Simulation summary

## CaLaGaO4 in Pnma, at 300 K
r²SCAN results
50% thermal conductivity accumulation frequency at 100 nm grain size: 71 cm^-1
90% thermal conductivity accumulation frequency at 100 nm grain size: 197 cm^-1

## erbium stannate pyrochlore
HSE06 results
optical dielectric constant: 3.83
real part of the refractive index: 1.96
birefringence magnitude: 0.000
reflectance in the transparent region below the gap: 0.105
electronic part of the polarisability (α_el): 16.0 Å³ per formula unit

## Ba5Nb4O15 in P-3m1
r²SCAN results
specific heat capacity at 300 K: 0.383 J/g·K

## V2P4S13 in P-1
r2SCAN+rVV10 results
cell volume per atom: 23.3 Å^3/atom
measured: volume 23.14 Å³/atom (diffraction)

## Zn2Sn2As3N in C2
r2SCAN + spin-orbit coupling results
remark: The undoped crystal's own electrons and holes change the coefficient by 10 μV/K or more up to 10¹⁹ per cm³ at 300 K, up to 10²⁰ at 600 K and up to 10²⁰ at 900 K, and the second set's often at heavier doping and lower temperature too. Those values, of which some even have their sign reversed, hang on the gap, and on giving electrons and holes the same relaxation time. r2SCAN usually makes a gap too narrow. HSE06 gives these bands a gap of 0.27 eV
intrinsic S at 300 K: -51 μV/K
intrinsic S at 600 K: -44 μV/K
intrinsic S at 900 K: -49 μV/K

## Ge2OF4 in Cc, free carriers (electrons)
r2SCAN + spin-orbit coupling results
maximum S²σ/τ at 300 K: 6.5 ×10¹⁰ W/(m K² s)
maximum S²σ/τ at 600 K: 14 ×10¹⁰ W/(m K² s)
maximum S²σ/τ at 900 K: 20 ×10¹⁰ W/(m K² s)

## Y5AgSe8 in F-43m, at 600 kelvin
r2SCAN+rVV10 results
50% thermal conductivity accumulation frequency at 100 nm grain size: 31 cm^-1
90% thermal conductivity accumulation frequency at 100 nm grain size: 107 cm^-1

## LaAl4 in I4/mmm
r²SCAN results
calculated band gap: 0.00 eV

## BaSr2Ti2O7 in I4/mmm
r²SCAN results
formation enthalpy: -3.37 eV/atom

## SrCu2GeS4 in P3221
r²SCAN results
formation enthalpy: -0.94 eV/atom

## Na3CrCl6 in P-31c
r2SCAN+U results
Na-projected mean phonon frequency: 152 cm^-1
Cr-projected mean phonon frequency: 243 cm^-1
Cl-projected mean phonon frequency: 166 cm^-1

## KSnSb in P63mc, at 300 K
r2SCAN+rVV10 results
50% thermal conductivity accumulation frequency at 100 nm grain size: 39 cm^-1
90% thermal conductivity accumulation frequency at 100 nm grain size: 66 cm^-1

## Sr2Ti3O8 in C2/m
r²SCAN results
dominant Raman mode frequency: 694 cm^-1
area percentage of the strongest Raman peak: 15
scattering efficiency of the strongest Raman line: 120 ×10⁻⁹ per cm per sr
differential Raman cross section per unit volume summed over all lines: 810 ×10⁻⁹ per cm per sr
Tr(ε_∞)/3: 4.35

## Ba3NiRu2O9 in P63/mmc, at 300 K
r2SCAN+U results
κ_L,a: 3.9 W/m-K
lattice thermal conductivity along the b axis: 3.9 W/m-K
lattice thermal conductivity κ_l in the c direction: 3.6 W/m-K

## RbV(SO4)2 in R-3, at 300 kelvin
r2SCAN+U results
κ_L,a: 2.9 W/m-K
lattice thermal conductivity along the b axis: 2.9 W/m-K
lattice thermal conductivity κ_l in the c direction: 0.97 W/m-K

## MgInAlF6 in P312
r²SCAN results
rms displacement of F along one axis at 0 K: 6.5 pm
rms displacement of F along one axis at 300 K: 13.4 pm
rms displacement of Mg along one axis at 0 K: 5.5 pm
rms displacement of Mg along one axis at 300 K: 11.8 pm
rms displacement of Al along one axis at 0 K: 5.0 pm
rms displacement of Al along one axis at 300 K: 11.3 pm